{"compound": "BaSrInTaO6", "space_group": "I-4", "method": "r²SCAN", "total magnetic moment per atom [Bohr magnetons per atom]": 0.0}
{"compound": "Tl2MnF6", "space_group": "F-43m", "system": "transition: Néel", "method": "r2SCAN+U fit to orders, mean field", "T_N^MF (total-energy mapping) [K]": 72}
{"compound": "Li2CdCl4", "space_group": "P2_1/m", "method": "r2SCAN+rVV10", "V/N [Å^3/atom]": 22}
{"compound": "Bi2CuO4", "space_group": "C2/c", "method": "r²SCAN", "V/N [Å^3/atom]": 15, "experimental value": "Bi2CuO4 (P4/ncc): volume = 14.96 Å³/atom (75 K, diffraction)"}
{"compound": "CsBaBr2Cl", "space_group": "Pnma", "method": "GGA-PBE", "V/N [Å^3/atom]": 41}
{"compound": "FeF3", "space_group": "P6322", "method": "HSE", "calculated minimum direct band gap [eV]": 5.39, "ρ [g/cm³]": 3.90, "experimental value": "FeF3 (R-3c): density = 3.52 g/cm³ (293 K)"}
{"compound": "Fe4Ga", "space_group": "R-3m", "method": "r²SCAN", "V/N [Å^3/atom]": 12}
{"compound": "LiMgZrF6", "space_group": "P312", "method": "r²SCAN", "total magnetic moment per atom [Bohr magnetons per atom]": 0.0}